PET-OMat-S (machine-learned potential) run on triclinic Ca₈P₂SbAsI₄ in P1̄, triclinic finished: shear modulus (Hill average) = 17.75 GPa, Young's modulus (Hill average) = 44.23 GPa, highest zone-centre vibration of the computed cell = 260.5 cm⁻¹, energy of mixing from Ca4PAsI2 and Ca4PSbI2 in the C2/m structure = 3.171 meV/atom
PET-OMAD-S (machine-learned potential) run on orthorhombic TiVSi₄ in Amm2, orthorhombic, (010) surface plane, 5.2 Å film finished: surface energy = 2.10 J/m²
DFT (PBE) run on CuIn2Al3O8 in P1, Sn substituting for In (site 2 of 2), 1 in 4 finished: lattice constant a = 3.284 Å, lattice constant b = 5.834 Å, lattice constant c = 8.685 Å, mean distance from the doped site to its 6 nearest neighbours = 2.152 Å, change in volume per atom = 1.608 %
DFT (PBE) run on 3C-GaP, Se atom occupying a P lattice site, 1 in 16 finished: theoretical widest gap near the Fermi level = 1.362 eV, theoretical gap between filled and empty levels = 0.000 eV; vs measured: undoped GaP (F-43m): band gap = 2.35 eV
PW91 run on cubic Cd₃ZnTe₄ in P4̄3m, cubic, Se atom occupying a Te lattice site, 1 in 16 finished: theoretical widest gap near the Fermi level = 0.714 eV, theoretical gap between filled and empty levels = 0.714 eV
DFT (PBE) run on alpha-SnS, (010) surface plane, 8.1 Å film finished: ionization energy = 5.07 eV; vs measured: SnS (Pnma): ionisation energy = 4.71 eV (single crystal, 300 K, XPS)
rev-vdW-DF2 run on r-BN, nanosheet, 2 layers finished: mean distance to the nearest neighbour = 1.450 Å, height between the outermost atoms = 3.300 Å, mean spacing of the layers = 3.299 Å
MACE-MPA-0 (machine-learned potential) run on MgZnCdO3 in Cm finished: volume = 13.7 Å³ per atom
r²SCAN+D4 run on InGaSe₂, nanosheet (remark: doubtful: the cell and its end members may not have kept one structure) finished: energy of mixing from InSe and GaSe as such sheets = 10.94 meV/atom
WC run on monoclinic MgIn₂Sb in Cm, monoclinic finished: density of states within about 0.4 eV of the Fermi level = 0.350 states/eV per atom
DFT (PBEsol) run on trigonal TaNbVN₃ in P3m1, trigonal, Hf atom occupying a Ta lattice site, 1 in 4 (remark: doubtful) finished: density of states within about 0.4 eV of the Fermi level = 0.236 states/eV per atom
DFT (PBEsol) run on rhombohedral Ga₅As₄Sb in R3m, rhombohedral, (112̄0) surface plane, 6.2 Å film finished: electron affinity = 4.59 eV
AM05 run on rhombohedral CaMg in R3̄m, rhombohedral, (112̄0) surface plane, 14.8 Å film finished: work function = 1.76 eV
PBE+D3(BJ) run on monoclinic Hf₂PS₂Cl in Pm, monoclinic (remark: without LO-TO splitting) finished: highest zone-center phonon = 334 cm⁻¹
PBE+D3(BJ) run on monoclinic W₂MoS₄Se₂ in Cm, monoclinic finished: volume = 18.1 Å³ per atom
r²SCAN+D3(BJ) run on tetragonal CuI in P4/nmm, tetragonal, nanosheet, 3 layers finished: cleavage energy = 0.31 J/m²
DFT (PBEsol) run on chalcopyrite AgInSe2 in I-42d, (110) surface, 6.4 Å film finished: electron affinity = 4.38 eV
DFT (PBEsol) run on hcp Mn finished: volume = 10.3 Å³ per atom; vs measured: Mn (I-43m): volume = 12.20 Å³/atom (diffraction)
DFT (PBEsol) run on stishovite (SiO₂) in P4₂/mnm, tetragonal, (100) surface plane, 4.2 Å film finished: surface energy = 1.25 J/m²; vs measured: SiO2 (phase not stated): mean surface energy = 0.307 J/m² (silica)
PBE+D3(BJ) run on trigonal NbWS₂Se₂ in P3m1, trigonal, neutral antisite S on the W sublattice, 24-atom cell, from the pure elements finished: formation energy = 5.21 eV
DFT (PBE) run on InGa3N4 in P3m1, neutral N vacancy (site 1 of 4), 32-atom cell finished: mean outward shift of the defect site's first shell of neighbours = -0.066 Å, largest shift of a host atom = 0.157 Å
r2SCAN meta-GGA run on fluorite-type BaCl₂, (111) surface plane, 8.4 Å film finished: theoretical smallest direct gap = 6.256 eV
PET-OMAD-S+D3(BJ) (machine-learned potential) run on wurtzite ZnS in P63mc, (11-20) surface, 3.8 Å film finished: surface energy = 0.66 J/m²
r2SCAN meta-GGA run on trigonal Ag₃In in P3̄m1, trigonal, (101̄0) surface plane, 7.8 Å film finished: surface energy = 0.54 J/m²